Computed values

Cs3NbO8 (I-42m)
functional: MACE-MPA-0 (machine-learned potential)
Hill shear modulus: 12.34 GPa
Hill-averaged Young's modulus: 32.73 GPa
C11: 58.52 GPa
C12: 20.77 GPa
C13: 17.95 GPa
C33: 52.11 GPa

Nb2SnC MAX phase (P63/mmc)
functional: PET-OMat-S (machine-learned potential)
Hill shear modulus: 84.05 GPa
Hill-averaged Young's modulus: 213.9 GPa
C11: 260.3 GPa
C12: 84.99 GPa
C13: 118.8 GPa
C33: 245.7 GPa
measured: Young's modulus = 216 GPa (211 MAX phase)

BaSrF4 (R-3m)
functional: DFT-PBEsol
Hill shear modulus: 28.74 GPa
Hill-averaged Young's modulus: 75.52 GPa
C11: 103.2 GPa
C12: 49.11 GPa
C13: 48.94 GPa

La2MnTi3O10 (I-4m2)
functional: SevenNet-0 (machine-learned potential)
Hill shear modulus: 56.84 GPa
Hill-averaged Young's modulus: 149.0 GPa
C11: 270.4 GPa
C12: 86.56 GPa
C13: 102.0 GPa
C33: 131.0 GPa

PtCu4 (R-3m)
functional: EAM (force field)
Hill shear modulus: 40.80 GPa
Hill-averaged Young's modulus: 111.4 GPa
C11: 210.8 GPa
C12: 112.9 GPa
C13: 89.58 GPa
C33: 233.0 GPa

InScN2 (Cm)
functional: DFT-PBEsol
Hill shear modulus: 44.47 GPa
Hill-averaged Young's modulus: 120.5 GPa
Poisson's ratio (Voigt–Reuss–Hill average): 0.355
polycrystalline longitudinal sound velocity: 6.119 km/s
polycrystalline transverse sound velocity: 2.899 km/s

Zn2YNbO6 (Cc)
functional: MACE-MPA-0 (machine-learned potential)
Hill shear modulus: 27.82 GPa
Hill-averaged Young's modulus: 77.09 GPa
Poisson's ratio (Voigt–Reuss–Hill average): 0.386
polycrystalline longitudinal sound velocity: 5.460 km/s
polycrystalline transverse sound velocity: 2.356 km/s
θD from elastic constants: 332.5 K

SiGe (Cm)
functional: Tersoff (force field)
Hill shear modulus: 55.88 GPa
Hill-averaged Young's modulus: 137.9 GPa

lanthanum cobalt manganese oxide (La2CoMnO6) (Fm-3m)
functional: DFT (LDA)
Hill shear modulus: 109.6 GPa
Hill-averaged Young's modulus: 283.6 GPa
C11: 396.1 GPa
C12: 145.2 GPa
C44: 100.2 GPa
largest atomic spin magnetic moment: 2.490 μ_B

CuNbO3 (R-3c)
functional: DFT-PBE
Hill shear modulus: 47.17 GPa
Hill-averaged Young's modulus: 131.5 GPa
C11: 313.4 GPa
C12: 181.6 GPa
C13: 154.6 GPa
C33: 258.6 GPa

Ti2TaNbSe8 (C2/m)
functional: SevenNet-0 (machine-learned potential)
Hill shear modulus: 34.38 GPa
Hill-averaged Young's modulus: 83.50 GPa

Th2SbO2I (P4mm), using the Th2AsO2I cell parameters
functional: DFT (r2SCAN)
Hill shear modulus: 32.86 GPa
Hill-averaged Young's modulus: 75.16 GPa
C11: 161.5 GPa
C12: 33.70 GPa
C13: 26.94 GPa
C33: 15.44 GPa

CuAl5 (R-3c)
functional: PET-OMat-S (machine-learned potential)
Hill shear modulus: 12.08 GPa
Hill-averaged Young's modulus: 34.48 GPa
C11: 115.6 GPa
C12: 75.80 GPa
C13: 58.59 GPa
C33: 102.9 GPa

Cr3TiSi4 (R3)
functional: MACE-MPA-0 (machine-learned potential)
Hill shear modulus: 83.75 GPa
Hill-averaged Young's modulus: 217.7 GPa
C11: 281.9 GPa
C12: 122.3 GPa
C13: 126.0 GPa
C33: 324.3 GPa

Al5NP4 (Imm2)
functional: PET-OMAD-S (machine-learned potential)
Hill shear modulus: 49.41 GPa
Hill-averaged Young's modulus: 126.0 GPa

WCuAl10 (R-3)
functional: PET-OMat-S (machine-learned potential)
Hill shear modulus: 30.66 GPa
Hill-averaged Young's modulus: 83.68 GPa
C11: 147.7 GPa
C12: 77.62 GPa
C13: 70.78 GPa
C33: 201.6 GPa

VMoN2 (Pmm2)
functional: MACE-MPA-0 (machine-learned potential)
Hill shear modulus: 146.8 GPa
Hill-averaged Young's modulus: 384.7 GPa

MnCoB2 (I-4m2)
functional: PET-OMat-S (machine-learned potential)
Hill shear modulus: 144.1 GPa
Hill-averaged Young's modulus: 369.0 GPa
C11: 385.0 GPa
C12: 248.6 GPa
C13: 178.6 GPa
C33: 545.1 GPa

Ba2YNbO6 (Fm-3m)
functional: DFT-PBE
Hill shear modulus: 78.27 GPa
Hill-averaged Young's modulus: 196.8 GPa
C11: 264.7 GPa
C12: 70.29 GPa
C44: 67.69 GPa
measured: Young's modulus = 217 GPa (nanoindentation)

Zn4ZrN2As2 (P4/mmm)
functional: MACE-MPA-0 (machine-learned potential)
remark: doubtful: the cell is unstable against strain in DFT
Hill shear modulus: 31.14 GPa
Hill-averaged Young's modulus: 85.54 GPa
C11: 142.4 GPa
C12: 124.4 GPa
C13: 82.14 GPa
C33: 156.2 GPa

ZrVN2 (Pmmm)
functional: SevenNet-0 (machine-learned potential)
Hill shear modulus: 71.44 GPa
Hill-averaged Young's modulus: 198.9 GPa
Poisson's ratio (Voigt–Reuss–Hill average): 0.392
polycrystalline longitudinal sound velocity: 7.851 km/s
polycrystalline transverse sound velocity: 3.307 km/s
θD from elastic constants: 503.5 K

In3Al3PSb5 (P3m1)
functional: PET-MAD-S 1.6 (machine-learned potential)
Hill shear modulus: 24.24 GPa
Hill-averaged Young's modulus: 62.56 GPa
C11: 83.36 GPa
C12: 32.97 GPa
C13: 29.12 GPa
C33: 99.56 GPa

hexagonal-diamond germanium
functional: MACE-MPA-0 (machine-learned potential)
Hill shear modulus: 47.00 GPa
Hill-averaged Young's modulus: 117.1 GPa
C11: 140.9 GPa
C12: 49.76 GPa
C13: 35.70 GPa
C33: 167.8 GPa
measured: Ge (Fd-3m): shear modulus = 55 GPa (polycrystal, 298 K), Young's modulus = 131.6 GPa (isotropic aggregate from single-crystal elastic data)

Pt4Zn3Sn3 (P2/m)
functional: PET-OMAD-S (machine-learned potential)
Hill shear modulus: 36.19 GPa
Hill-averaged Young's modulus: 99.39 GPa